Simulation summary

r²SCAN run on HgZnSeTe (space group Cc) finished: mean electron effective mass = 0.04 electron masses
optPBE-vdW run on PdSe (palladium selenide) (space group R-3m) finished: formation energy = -0.2 eV per atom
HISS run on Ti2NbMoSe8 (space group Cm), +1.5% biaxial strain in the (100) plane, other dimensions held finished: largest spin moment on one atom = 1.585 μB
MACE-MPA-0 (machine-learned potential) run on Mn-Cu compound MnCu2 (space group Cmcm) finished: elastic Debye temperature = 339.3 K
MACE-MPA-0+D3(BJ) (machine-learned potential) run on Sn4GeS4Se6 (space group P3m1), uniaxially strained by +1.2% along [0001] finished: energy relative to the unstrained cell = 0.340 meV/atom, uniaxial stress, positive in tension = 0.377 GPa
revM06 run on C2H5NO2 (space group P3_1), pressurized to 4 GPa finished: computed smallest direct gap = 9.059 eV [measured: C2H5NO2 (P31) at ambient pressure: optical gap 4.86 eV (UV-vis transmission)]
HSE06+D3 run on Si2H2Cl4 (space group P2_1/c) finished: shortest distance from Si to its first shell of neighbours = 1.474 Å, longest distance from Si to its first shell of neighbours = 1.474 Å
PBEsol run on MgPdO3 (space group P63/mmc) finished: lowest optical phonon at the zone centre (negative if imaginary) = -129.8 cm⁻¹, mean electronic relative permittivity = 4.317, long-wavelength refractive index (mean over directions) = 2.078
r²SCAN run on Pt-Co-Al compound PtCo3Al4 (space group Im-3m) finished: net magnetic moment = 0.2 μB per atom
r2SCAN+rVV10 run on CuScBrI3 (space group P1) finished: formation energy = -1.3 eV per atom
r²SCAN run on MoCu3S4 (molybdenum copper sulfide) (space group P-43m), keeping the MoCu3Se4 lattice finished: density of states within about 0.2 eV of the Fermi level = 0.506 states/eV per atom, spin polarisation near the Fermi level = 99.98 %, shear modulus (Hill average) = 15.16 GPa, Young's modulus (Hill average) = 38.69 GPa, elastic constant C11 = 46.05 GPa, elastic constant C12 = 20.12 GPa
HISS run on FeMnCo2Pd8 (space group P-31m) finished: density of states within about 0.4 eV of the Fermi level = 0.337 states/eV per atom, spin polarisation near the Fermi level = -31.78 %, largest spin moment on one atom = 4.423 μB